Sr3PbO4 (I4mm) | HSE (remark: doubtful: it includes the strain energy of another functional's geometry) | formation energy -2.15 eV/atom
27R-carborundum (R3m) | non-SCC DFTB (tight binding) (remark: without LO-TO splitting) | highest zone-center phonon frequency 803 cm-1; vs measured: SiC (3C (zinc blende), F-43m): highest zone-centre phonon 797.5 cm⁻¹ (292 K, FTIR reflectance)
Ta3Nb2 (R-3m) | PBEsol+DMFT | largest lasting moment of a d shell in the paramagnet 0.144 μB | largest instantaneous moment of a d shell 1.729 μB | mass enhancement of the quasiparticles 1.047
Y₂AgF₈ (C2/m) | r²SCAN | volume 14.5 Å³/atom
CuZr₂As₃ (P4̄m2) | GGA-PBEsol | density of states within about 0.2 eV of the Fermi level 0.405 states/eV per atom | shear modulus (Hill average) 52.25 GPa | Young's modulus (Hill average) 137.5 GPa | elastic constant C11 201.2 GPa | elastic constant C12 89.45 GPa | elastic constant C13 86.21 GPa
La₂SeF₂Cl₂ (R3̄m), -2.4% uniaxial strain parallel to [11̄00] | PET-MAD-S 1.6+D3(BJ) (machine-learned potential) | energy relative to the unstrained cell 3.814 meV/atom | uniaxial stress, positive in tension -2.348 GPa
InGa₂BN₄ (Pm) | HSE | calculated band gap 2.21 eV
orthorhombic GeS (Pnma), +1.6% uniaxial strain along [001] | r2SCAN+rVV10 | longest distance from S to its first shell of neighbours 2.442 Å | mean transverse strain -0.305 %
Sr2FeO2F2 (I4/mmm), -3.6% uniaxial strain along [110], other dimensions held | PET-OMat-S (machine-learned potential) | energy relative to the unstrained cell 11.91 meV/atom | uniaxial stress, positive in tension -7.054 GPa
Ag₂CdGeS₄ (I4̄2m), +1% uniaxial strain parallel to [100] | HSE | lowest optical phonon at the zone centre (negative if imaginary) 41.65 cm⁻¹
Zr₃C₂N (I4/mmm) | optB86b-vdW | calculated band gap 0.00 eV
MgIrRhAl (F4̄3m) | MACE-MPA-0 (machine-learned potential) | volume 14.3 Å³/atom
Ga₂AlAsSb₂ (P3m1), +2.25% uniaxial strain parallel to [0001] | GGA-PBEsol | density of states within about 0.2 eV of the Fermi level 0.035 states/eV per atom | energy relative to the unstrained cell 4.244 meV/atom | uniaxial stress, positive in tension 2.256 GPa
Ca₄Ga₂Al (R3̄m) | r²SCAN | calculated band gap 0.00 eV
Sn₃SeTe₂ (C2/c) | LDA (remark: doubtful: it includes the strain energy of another functional's geometry) | formation energy -0.26 eV/atom
ordered GeBiTe₀.₅Se₂.₅ (Cm) | Hartree-Fock+SOC | calculated band gap 4.84 eV
BaAl₂AgGe (I4mm) | GGA-PBEsol | resistivity times mean free path, ρλ (in the basal plane) 18.60 10⁻¹⁶ Ω m² | resistivity times mean free path, ρλ (along c) 149.4 10⁻¹⁶ Ω m² | Poisson's ratio (Hill average) 0.253 | longitudinal speed of sound in a polycrystal 4.494 km/s | transverse speed of sound in a polycrystal 2.586 km/s | elastic Debye temperature 304.9 K
Cu5Ag (F-43m) | GGA-PBEsol | lowest optical phonon at the zone centre (negative if imaginary) 52.21 cm⁻¹ | electron-phonon coupling constant λ 0.231 | electrons' mean free path at 300 K 17.59 nm
ScZrRu₂ (I4/mmm) | GGA-PBEsol | volume 16.3 Å³/atom
VCu₅ (Cmmm) | GGA-PBEsol (remark: not the ground state) | net magnetic moment 0.34 μB/atom
Ru3Zn (Pmmm) | GGA-PBEsol | bulk modulus 276 GPa
LiGaTe2 (P-4m2) | GGA-PBEsol | shear modulus (Hill average) 12.23 GPa | Young's modulus (Hill average) 32.49 GPa | elastic constant C11 66.66 GPa | elastic constant C12 11.46 GPa | elastic constant C13 22.18 GPa
Ca₂BiSbO₆ (R3̄) | r²SCAN (remark: doubtful) | hole mass (harmonic mean over directions) 1.733 m_e
ordered Sn₀.₅Ge₂.₅C (R3m) | r²SCAN | lattice constant a 3.732 Å | lattice constant c 37.29 Å | density 5.602 g/cm³ | mean distance to the nearest neighbour 2.131 Å | shortest distance from C to its first shell of neighbours 1.533 Å | longest distance from C to its first shell of neighbours 1.533 Å